compound  symmetry  system  functional  remark  result  experiment
(100) MgIn₂Ga₂ surface  P4/mbm  7.2 Å film  hybrid DFT (HSE06)  doubtful: it includes the strain energy of another functional's geometry  surface energy γ 0.6 J m⁻²  -
K₂NaScF₆  -  (100) slab, about 12 Å thick, with Cl for the outermost F  HISS  -  E_vac − E_CBM 2.5 eV  -
(100) Ba₂ThAg₂Se₅ surface  C2/m  19.0 Å film  hybrid DFT (HSE06)  -  surface energy γ 0.5 J m⁻²  -
(10-11) La₂Pd₆In surface  P-3m1  3.9 Å film  hybrid DFT (HSE06)  -  DOS within ~0.2 eV of EF 0.460 states/eV per atom  -
zinc-blende AlAs  F-43m  -  SCAN  doubtful: it includes the strain energy of another functional's geometry  formation energy per atom -0.6 eV per atom  formation enthalpy = -116.3 kJ/mol (cubic, 298 K)
WSi4C5  P3m1  Ge substituting for Si (site 2 of 4), 1 in 16  mBEEF  doubtful: it includes the strain energy of another functional's geometry  substitution energy 1.4 eV  -
ordered Ta₀.₈₇₅Nb₀.₁₂₅  I4/mmm  point defect Zr_Ta (site 1 of 3), 14.3% Zr  DFT-LDA  -  DOS within ~0.4 eV of EF 1.431 states/eV per atom  -
(11-20) Co₂AgAl surface  P3m1  5.4 Å film  r²SCAN+rVV10  -  total magnetic moment per atom 0.9 μ_B/atom  -
manganese(II) pyrovanadate  P-1  point defect Va_V⁰, 66-atom cell  hybrid DFT (HSE06)  -  calculated widest DOS gap near the Fermi level EF 1.190 eV; calculated occupied-unoccupied gap 1.190 eV; total magnetic moment per cell 55 μB; largest local magnetic moment (spin contribution) 4.298 μB  undoped Mn2V2O7 (beta, monoclinic thortveitite-like, C2/m): band gap = 1.75 eV (powder, UV-vis diffuse reflectance)
Al12GeP7As2Sb2  P1  middle pair  r²SCAN+SOC  -  calculated widest DOS gap near the Fermi level EF 0.831 eV; calculated occupied-unoccupied gap 0.000 eV  -
Sn₃Ge₃Se₅Te  P3m1  point defect Pb_Sn (site 2 of 3), 1 in 9  DFT (PBEsol)  -  calculated occupied-unoccupied gap 0.199 eV; calculated widest DOS gap near the Fermi level EF 0.220 eV  -
bcc wolfram  -  point defect Gd_W, 1 in 32  DFT (PBEsol)  doubtful  DOS within ~0.4 eV of EF 0.443 states/eV per atom  -
V₂MoAu  P4/nmm  -  PET-OMat-S (machine-learned potential)  -  elastic constant C44 39.53 GPa; isotropic Poisson ratio (VRH) 0.369; polycrystalline longitudinal sound velocity 4.762 km s⁻¹; speed of sound (shear waves, polycrystal) 2.171 km s⁻¹; θD^el 294.5 K  -
Ti₂ZnO  P2₁/m  -  hybrid DFT (HSE06)  -  DOS within ~0.4 eV of EF 0.463 states/eV per atom  -
PdCu  R-3m  point defect V_Cu⁰, 32-atom cell, Pd-rich  DFT (PBEsol)  -  ΔEf 1.2 eV  -
Ac₂Cd₂AsPO₂  Imma  -  SevenNet-0 (machine-learned potential)  -  atomic volume 22 Å3/atom  -